DFT results

RbLiLa2S4 [Cmcm] / r2SCAN+rVV10 / electron mass (along a) 0.43 m_e / electron mass (along b) 0.90 m_e / electron mass (along c) 2.2 m_e
tetragonal potassium copper palladium fluoride (K2CuPdF6) [I4/mmm, No. 139] / r2SCAN+U / largest spin moment within a sphere 1.32 μB
monoclinic strontium thorium selenide (SrTh2Se5) [P21/c, No. 14] / r2SCAN+rVV10 / mean Bader charge (Sr) 1.54 e / mean Bader charge (Th) 2.23 e / mean Bader charge (Se) -1.20 e
tetragonal Ti4CoSn intermetallic [P4/mcc, No. 124] / r2SCAN / states at the Fermi level 1.01 per eV per atom
orthorhombic LaScCu3 intermetallic [Cmcm, No. 63] / r2SCAN / wavelength (dip in reflectance) 450 nm / reflectance (dip in reflectance) 39 %
rhombohedral Y3Ni8Pd intermetallic [R3m, No. 160] / r2SCAN / mean Bader charge (Y) 1.57 e / mean Bader charge (Ni) -0.51 e / mean Bader charge (Pd) -0.63 e
tetragonal MnAg3Au4 intermetallic [I4/mmm, No. 139] / r2SCAN / resistivity times mean free path along worst axis 13.3 ×10⁻¹⁶ Ω m² / spin polarisation of current 35 %
tetragonal CaLa2Au2 intermetallic [P4/mbm, No. 127] / r2SCAN / field gradient Vzz (Ca) 2.11 ×10²¹ V/m² / field gradient's asymmetry (Ca) 0.00 / quadrupole coupling size (Ca) 2.08 MHz / highest NQR line (Ca) 0.446 MHz / field gradient Vzz (La) 3.04 ×10²¹ V/m² / field gradient's asymmetry (La) 0.67
tetragonal Sr8ZnBi5 intermetallic [I-4, No. 82] / r2SCAN+rVV10 / mean Bader charge (Sr) 1.34 e / mean Bader charge (Zn) -0.97 e / mean Bader charge (Bi) -1.96 e
tetragonal Ag4Zn4Al intermetallic [I4/mmm, No. 139] / r2SCAN / mean Bader basin volume (Ag) 18.3 Å³ / mean Bader basin volume (Zn) 14.0 Å³ / mean Bader basin volume (Al) 10.5 Å³
orthorhombic Ti3Nb3Sn2 intermetallic [Pmm2, No. 25] / r2SCAN / electrons per atom (filled shells, Ti 3d) 2.9 / band centre from the Fermi level (filled shells, Ti 3d) -1.32 eV / electrons per atom (filled shells, Nb 4d) 4.4 / band centre from the Fermi level (filled shells, Nb 4d) -1.79 eV / electrons per atom (filled shells, Sn 5s) 1.3 / band centre from the Fermi level (filled shells, Sn 5s) -8.34 eV
orthorhombic strontium germanide (Sr3Ge5) [Cmcm, No. 63] / r2SCAN / permittivity at 633 nm (ε1) 9.1 / permittivity at 633 nm (ε2) 12
orthorhombic La5YGa6 intermetallic [Cmmm, No. 65] / r2SCAN / states at the Fermi level per eV per atom of its element (La 5d) 0.49 / states at the Fermi level per eV per atom of its element (La 4f) 0.070 / states at the Fermi level per eV per atom of its element (Y 4d) 0.48 / states at the Fermi level per eV per atom of its element (Ga 4s) 0.031 / states at the Fermi level per eV per atom of its element (Ga 4p) 0.25
orthorhombic titanium silver carbide (Ti3AgC) [Cmcm, No. 63] / r2SCAN / resistivity times mean free path along worst axis 27.8 ×10⁻¹⁶ Ω m²
CrB-type SrSi / r2SCAN / volume 27.7 Å³/atom; vs experiment: volume = 27.64 Å³/atom (diffraction)
rhombohedral calcium molybdenum oxide (Ca3MoO6) [R-3, No. 148] / r2SCAN shifted to the HSE06 gap / refractive index at 589 nm (across c) 2.13 / refractive index at 589 nm (along c) 2.10